Computed values

We ran PBE on Al2PAs in P3m1 (+2.4% biaxial strain in the (0001) plane) and found that its volume is 23.0 A^3/atom. When Zn6CdO7 in Imm2, #44 is calculated with PBEsol, the volume is 12.4 A^3/atom. When SiO2 (P3221) is measured, the volume is 12.58 Å³/atom (298 K, diffraction). We ran revTPSS on alpha-quartz SiO2 and found that its volume is 13.2 A^3/atom. When Cu2F3 in R-3c, #167 is calculated with SevenNet-l3i5 (machine-learned potential), the volume is 11.9 A^3/atom. We ran revPBE on PdIn2Zn in Pmm2 and found that its volume is 20.1 A^3/atom. When V6SrBa2O15 in C2, #5 is calculated with PBE+U, the volume is 12.6 A^3/atom. When ZrV4N5 in Immm is calculated with PET-OMAD-S (machine-learned potential), the volume is 9.2 A^3/atom. When ZnSc2Si in P4/mmm, #123 (external pressure of 4.5 GPa) is calculated with LDA, the volume is 16.2 A^3/atom. We ran PBEsol on BiBaO2Br in I4mm, #107 and found that its volume is 22.3 A^3/atom. When TiSi in Cmmm, #65 ([010] axis strained uniaxially by -1%) is calculated with PBEsol, the volume is 14.2 A^3/atom. When Ca2GaGe in Amm2 is calculated with PET-OMAD-S (machine-learned potential), the volume is 24.7 A^3/atom. Experiment gives Mo2N (I41/amd) a volume of 11.76 Å³/atom (diffraction). We ran r2SCAN on Mo2N in R-3m, #166 and found that its volume is 12.0 A^3/atom. We ran PBEsol on AuCuAl4 in Cccm (+2.4% uniaxial strain along [100]) and found that its volume is 15.9 A^3/atom. We ran rev-vdW-DF2 on GeBi2SeTe3 in R3m, #160 and found that its volume is 31.2 A^3/atom. Measurements on unstrained AsI3 (R-3) find a volume of 40.19 Å³/atom (diffraction). When AsI3 in R-3 (+1.6% uniaxial strain along [1-100]) is calculated with CHGNet 0.3.0+D3(BJ) (machine-learned potential), the volume is 36.9 A^3/atom. Experimentally, unstrained CuAl (C2/m) has a volume of 14.03 Å³/atom (diffraction). We ran EAM (force field) on CuAl in P-1, #2 ([001] axis strained uniaxially by +2%) and found that its volume is 13.5 A^3/atom.